At the HSE06+D3 level, CBr4 (I-42m) shows a volume of 33.5 Å3/atom. Experimentally, CBr4 (C2/c) has a volume of 31.88 Å³/atom (diffraction).
According to PET-OMat-S (machine-learned potential), intermetallic PdNiIn2Bi (P3m1) (+1.5% biaxial strain parallel to (10-10)) has a volume of 21.5 Å3/atom.
According to MACE-MPA-0 (machine-learned potential), ordered Nb0.75Ta0.25Mo (P4/mmm) has a volume of 16.9 Å3/atom.
At the GGA-PBEsol level, TaNbO5 (tantalum niobium oxide) (Pm) (at 10 GPa) shows a volume of 12.1 Å3/atom.